AsGa₇P₆ (space group Cm), substitutional S impurity at the P site (SP) (site 4 of 6), 1-in-12 replacement by PBEsol (remark: doubtful: it relaxed to a cell whose proportions differ from the given one's by over 8%) => calculated largest gap near E_F 1.251 eV, calculated HOMO-LUMO energy gap ΔE_HL 0.000 eV
Sr3SiO5 (space group I4/mcm) by r²SCANh => calculated largest gap near E_F 5.444 eV, calculated HOMO-LUMO energy gap ΔE_HL 5.444 eV
CdS₇Zn₆ (space group R3m), substitutional P impurity at the S site (PS) (site 4 of 7), 1-in-21 replacement by PBEsol => calculated largest gap near E_F 1.436 eV, calculated HOMO-LUMO energy gap ΔE_HL 0.000 eV
CaO₄Sn₂ (space group Imma), substitutional As impurity at the Sn site (AsSn) (2-fold site), 25% As doping by HSE06 => calculated largest gap near E_F 1.669 eV, calculated HOMO-LUMO energy gap ΔE_HL 1.669 eV, net spin magnetisation per cell 1 μ_B, largest on-site spin moment 0.198 μ_B
tetragonal CdCu₂GeSe₄, substitutional Ru impurity at the Cu site (RuCu), 10% Ru doping by HSE06 => calculated largest gap near E_F 0.568 eV, calculated HOMO-LUMO energy gap ΔE_HL 0.568 eV, net spin magnetisation per cell 3 μ_B, largest on-site spin moment 2.054 μ_B [expt.: undoped CdCu2GeSe4 (I-42m): band gap 1.14 eV (powder, external quantum efficiency edge)]
UPb2TeO8 (space group P21/c), neutral O vacancy (site 4 of 4), 24-atom cell by r2SCAN => calculated largest gap near E_F 1.651 eV, calculated HOMO-LUMO energy gap ΔE_HL 1.651 eV
AlNbO₅Sr (space group C2/c), substitutional Ta impurity at the Nb site (TaNb), 1-in-4 replacement by HSE06 => calculated largest gap near E_F 4.852 eV, calculated HOMO-LUMO energy gap ΔE_HL 4.852 eV
Ba₂CaSe₄Sr (space group P2/m), substitutional As impurity at the Se site (AsSe) (next to 3 Ba, 2 Ca and 1 Sr), 1-in-24 replacement by r²SCANh => calculated largest gap near E_F 1.192 eV, calculated HOMO-LUMO energy gap ΔE_HL 1.162 eV, net spin magnetisation per cell 1 μ_B